crystal	symmetry	system	theory	remark	result	observed
ZrMnAu₄ intermetallic	C2/m	-	HSE06	-	near-Fermi-level density of states (DOS, window half-width ≈ 0.2 eV) 0.301 states/eV per atom; near-EF spin polarization 7.58 %; Voigt–Reuss–Hill shear modulus 47.29 GPa; Hill-averaged Young's modulus 127.0 GPa; highest spin magnetic moment among all atomic sites 4.547 μB; polycrystalline Poisson's ratio ν (Hill average) 0.342	-
tin hafnium oxide Sn₂HfO₄	P4₂/mbc	-	r²SCAN	-	lowest ω_opt(Γ) (< 0 if imaginary) 51.23 cm⁻¹; mean clamped-ion dielectric constant 4.945; n_avg (long-wavelength limit, mean over directions) 2.224; signed birefringence (nε − nω) 0.081	-
2H-tantalum diselenide	-	+1.6% [11̄00] uniaxial strain	LDA	-	near-Fermi-level density of states (DOS, window half-width ≈ 0.2 eV) 0.844 states/eV per atom	-
Na₂GeN₂	I4/mmm	(100) plane strained biaxially by +1.5%	HSEsol	-	volume 16.4 Å^3/atom	-
LaLuO3	Pnma	+2% biaxial strain in the (001) plane, other dimensions held	r²SCAN	without LO-TO splitting	highest phonon wavenumber at q = 0 (without LO–TO splitting) 598 cm⁻¹	-
MgV2Br6	C2/m	-	rVV10	not the ground state; doubtful	reciprocal of the direction-averaged inverse hole effective mass 4.808 m_0	-
Cd₃ZnSSe₂Te	Cm	-	PBEsol	-	volume 27.0 Å^3/atom	-
Sc₅Ni₃ intermetallic	P4/mmm	-	HSE06	-	E_f -0.37 eV per atom	-
vanadium ditelluride (VTe₂)	P3̄m1	-	HSE06	-	near-Fermi-level density of states (DOS, window half-width ≈ 0.2 eV) 0.389 states/eV per atom; near-EF spin polarization 35.29 %; highest spin magnetic moment among all atomic sites 1.943 μB	-
tantalum aluminum nitride TaAlN	P4/nmm	-	HISS+SOC	-	near-Fermi-level density of states (DOS, window half-width ≈ 0.2 eV) 0.230 states/eV per atom	-
trigonal Se	P3121	-	PET-OMat-S+D3(BJ) (machine-learned potential)	-	volume 25.3 Å^3/atom	volume 27.10 Å³/atom (diffraction)
GeSi₇	Amm2	-	PET-OMAD-S (machine-learned potential)	-	Voigt–Reuss–Hill shear modulus 49.09 GPa; Hill-averaged Young's modulus 123.5 GPa; polycrystalline Poisson's ratio ν (Hill average) 0.258; empirical Vickers hardness estimate 7.412 GPa; longitudinal sound velocity vl (polycrystalline) 7.396 km/s; polycrystalline transverse sound velocity 4.224 km/s	-
magnesium lanthanum arsenide Mg₂LaAs₂	P3̄m1	-	HSE06	-	calculated band gap 0.00 eV	-
barium lead telluride BaPb₃Te₄	Cmmm	-	PBE0	-	calculated band gap 2.05 eV	-
V2SbS	R3m	-	HSE06	-	near-Fermi-level density of states (DOS, window half-width ≈ 0.2 eV) 0.802 states/eV per atom; avg. Fermi velocity vF 3.058 10⁵ m/s	-
Hf₂CN	Pmmn	-	MS0	-	near-Fermi-level density of states (DOS, window half-width ≈ 0.2 eV) 0.182 states/eV per atom	-
Co2FeGa	P4/mmm	on the lattice of Co2FeAl	LDA	-	calculated band gap 0.00 eV	unstrained Co2FeGa (Fm-3m): band gap 0 eV (metallic, no gap)
scandium aluminum gallium nitride Sc₂AlGaN₄	C2/m	-	r2SCAN+SOC	doubtful	me* 0.46 m_0	-
hafnium cobalt nickel silicide HfCoNiSi₃	R3m	at 8 GPa	WC	-	calculated band gap 0.00 eV	-
rubidium beryllium phosphide Rb₄BeP₂	R3̄m	-	PET-MAD-S 1.6 (machine-learned potential)	-	lowest ω_opt(Γ) (< 0 if imaginary) 42.33 cm⁻¹; average κL at 300 K 0.851 W m-1 K-1; phonon thermal conductivity perpendicular to the c-axis at 300 K 0.838 W m-1 K-1; κph ∥ c at 300 K 0.876 W m-1 K-1; isotropic average of the lattice thermal conductivity tensor at 300 K in the absence of isotopic disorder 0.852 W m-1 K-1	-
TeAsI	P6₃mc	-	LDA	doubtful	mean clamped-ion dielectric constant 19.10; n_avg (long-wavelength limit, mean over directions) 4.370	-
sodium lithium beryllium antimonide NaLiBe₂Sb₂	P3̄m1	+3.6% strain along [112̄0], no Poisson relaxation	PET-OMAD-S (machine-learned potential)	-	lowest ω_opt(Γ) (< 0 if imaginary) 47.38 cm⁻¹	-
potassium sodium barium bromide KNaBa₂Br₆	R3	(0001) plane strained biaxially by +0.75%	GW (G₀W₀@r2SCAN)	-	calculated band gap 7.08 eV	-
zinc tin sulfide ZnSnS₃	R3̄	-	r2SCAN+SOC	doubtful: it includes the strain energy of another functional's geometry	E_f -0.60 eV per atom	-
Rb₃Cl₂Br	P3̄m1	-	r²SCAN	-	calculated band gap 5.06 eV	-
CaYNi2	P4/mmm	-	SG4	-	near-Fermi-level density of states (DOS, window half-width ≈ 0.2 eV) 0.567 states/eV per atom; avg. Fermi velocity vF 4.763 10⁵ m/s	-
Zn2Sn2As3Sb	C2	-0.8% biaxial strain in the (001) plane	SG4	without LO-TO splitting	highest phonon wavenumber at q = 0 (without LO–TO splitting) 241 cm⁻¹	-
CaTi2O4-type magnesium aluminate	-	-	MACE-MPA-0 (machine-learned potential)	-	E_f -3.02 eV per atom	MgAl2O4 (spinel, Fd-3m): formation enthalpy -2300.3 kJ/mol, or -3.4059 eV/atom (298 K, assessed for consistency with phase equilibria)
Pd5Ag2Cu	I4/mmm	-	r²SCAN	-	D_calc 11.17 g/cm^3; mean nearest-neighbour (NN) spacing 2.764 Å; lattice parameter along the a axis 5.527 Å; c lattice constant 7.894 Å; mean bond length between the Ag site and its 12 nearest neighbours 2.773 Å	-
Mg₃RhAg₂ intermetallic	P4/mmm	-	PBEsol	-	E_f -0.32 eV per atom	-
Er2BiTe	R-3m	-	HSE06	-	near-Fermi-level density of states (DOS, window half-width ≈ 0.2 eV) 0.392 states/eV per atom; near-EF spin polarization -9.03 %; highest spin magnetic moment among all atomic sites 3.017 μB	-
Ta6MoRh	Cmmm	-	r²SCAN	-	electrical resistivity at 300 K 16.0 μΩ cm	-